With Stillinger-Weber (force field), we obtain for Cd6S3Se2Te (space group No. 8) (+1% uniaxial strain along [100]) an energy difference ΔE with respect to the unstrained lattice of 0.722 meV per atom and an axial stress under uniaxial loading (tensile positive) of 0.845 GPa.
Calculations on Ba3CdSn4O12 (space group Pmm2) with MACE-MPA-0 (machine-learned potential) (remark: without LO-TO splitting) yield an ω_max(Γ) of 685 1/cm.
Calculations on SrCa4Fe2O8 (space group No. 139) with DFT-r2SCAN yield a largest single-site spin moment (m_max) of 2.760 μB.
Calculations on BaSnSe2Te (space group No. 160) with rVV10 yield an atomic volume of 32.4 Å^3/atom.
Calculations on Pd (space group Fm-3m) with DFT-PBEsol yield a bulk modulus K of 205 GPa. As measured, Pd (Fm-3m) has a bulk modulus of 180 GPa (fcc).
Calculations on Ni2AuSn (space group Cmcm) (+2.4% uniaxial strain along [100]) with PW91 yield a N(E) within ~0.2 eV of E_F of 0.530 states/eV per atom.
Calculations on TiMoCo4 (space group F-43m) with PET-OMat-S (machine-learned potential) yield a shear modulus (VRH average) of 107.0 GPa, a VRH Young's modulus of 271.6 GPa, a stiffness matrix element C11 of 313.6 GPa, a stiffness matrix element C12 of 137.4 GPa, a stiffness matrix element C44 of 121.8 GPa and a polycrystalline Poisson's ratio ν (Hill average) of 0.269.
With DFT-PBEsol, we obtain for Pb2RuNbO6 (space group No. 123) a computed E_g of 0.00 eV.
With DFT (LDA), we obtain for K2Sn2Se5 (space group C2/c) (at 3 GPa) an atomic volume of 25.7 Å^3/atom.
Calculations on WMo3N4 (space group No. 10) with LDA (VWN) yield a computed E_g of 0.00 eV.
With revPBE, we obtain for ScInN2 (space group No. 156) an atomic volume of 15.6 Å^3/atom.
Calculations on InB5As6 (space group No. 8) with MACE-MPA-0 (machine-learned potential) yield an E_f of 0.15 eV per atom.
Calculations on Ba3Ru2O7 (space group No. 139) (-1% uniaxial strain along [001]) with MACE-MPA-0 (machine-learned potential) yield an energy difference ΔE with respect to the unstrained lattice of 0.586 meV per atom and an axial stress under uniaxial loading (tensile positive) of -1.274 GPa.
Calculations on Al2AsP (space group No. 156) with DFT-PBE (remark: without LO-TO splitting) yield an ω_max(Γ) of 405 1/cm.
With DFT-PBEsol, we obtain for SiGe9 (space group Imm2) (-1.5% biaxial strain in the (100) plane, other dimensions held) a mean in-plane stress (negative in compression) of -2.892 GPa.
Calculations on a sheet of WMoS4 (+1% uniaxial strain in its plane, at right angles to a shortest lattice vector) with Stillinger-Weber (force field) yield an energy difference ΔE with respect to the unstrained lattice of 0.980 meV per atom and an in-plane uniaxial stress (+ tensile, − compressive) of 1.092 N/m.
With DFT-PBE, we obtain for Li2CdSiO4 (space group No. 20) (+0.5% uniaxial strain along [001]) an atomic volume of 12.1 Å^3/atom. Experimentally, unstrained Li2CdSiO4 (Pnma) has a volume of 11.11 Å³/atom (diffraction).
Calculations on Mn2AuZn (space group No. 123) with DFT-PBEsol yield an atomic volume of 14.5 Å^3/atom.
With DFT-PBEsol, we obtain for cubic ZrO2 (space group No. 225) an atomic volume of 10.8 Å^3/atom. Experimentally, it has a volume of 10.99 Å³/atom (diffraction).
Calculations on LaAs (space group F-43m) with DFT-PBE yield a shear modulus (VRH average) of 3.94 GPa, a VRH Young's modulus of 11.46 GPa and an E − E_rocksalt of 486.2 meV per atom.
Calculations on Mn6IrFeN2 (space group No. 225) with PET-OMat-S (machine-learned potential) yield an atomic volume of 11.0 Å^3/atom.
Calculations on SnSi5C6 (space group No. 146) (-0.75% uniaxial strain along [1-100]) with DFT-PBE yield a unit-cell parameter a of 5.475 Å, a unit-cell parameter c of 15.65 Å, a ρ of 4.042 g cm⁻³, a mean distance to the closest neighbouring atom of 1.913 Å, a minimum first-shell distance around Si of 1.868 Å and a maximum first-shell bond length around silicon of 1.980 Å.
With DFT-PBEsol, we obtain for TaRuCoAl (space group No. 99) a N(E) within ~0.2 eV of E_F of 0.568 states/eV per atom and a mean magnitude of the group velocity on the Fermi surface of 3.289 10⁵ m/s.
With DFT-PBEsol, we obtain for Te5Se7 (space group P1) (-2% biaxial strain in the (001) plane) a unit-cell parameter a of 5.397 Å, a b-axis length of 8.040 Å, a unit-cell parameter c of 8.451 Å, a ρ of 6.132 g cm⁻³, a mean distance to the closest neighbouring atom of 2.557 Å and a minimum first-shell distance around Se of 2.450 Å.
Calculations on TaNbN2 (space group No. 123) with PET-OMAD-S (machine-learned potential) yield a bulk modulus K of 352 GPa.
With DFT-r2SCAN, we obtain for BiFeO3 (space group No. 160) (at 12 GPa) (remark: doubtful) a largest single-site spin moment (m_max) of 3.136 μB. In experiments on BiFeO3 (R3c) at ambient pressure, the ordered moment is 3.8 μB (for Fe, approximate).
Calculations on RuAsP (space group Pmn21) (-2.25% uniaxial strain along [001]) with DFT-PBEsol yield an atomic volume of 15.2 Å^3/atom.
With MACE-MPA-0+D3(BJ) (machine-learned potential), we obtain for MgHfO3 (space group P4mm) (remark: without LO-TO splitting) an ω_max(Γ) of 650 1/cm.
With DFT-r2SCAN, we obtain for MgTiS3 (space group Cm) (remark: doubtful: the gap is so narrow that the bands may be inverted) a CBM effective mass of 0.61 mₑ.
With MACE-MPA-0 (machine-learned potential), we obtain for RuBC (space group No. 187) (remark: doubtful: it relaxed to a cell whose proportions differ from the given one's by over 8%) a lowest ω_opt(Γ) (< 0 if imaginary) of -193.1 1/cm.
With MACE-MPA-0+D3(BJ) (machine-learned potential), we obtain for Cu2GaAlO4 (space group No. 164) an E_f of -1.85 eV per atom.
With PW91, we obtain for PtPd2NiSi4 (space group No. 6) (-2.4% biaxial strain in the (001) plane) a N(E) within ~0.2 eV of E_F of 0.308 states/eV per atom, an energy difference ΔE with respect to the unstrained lattice of 12.53 meV per atom and a mean in-plane stress (negative in compression) of -5.519 GPa.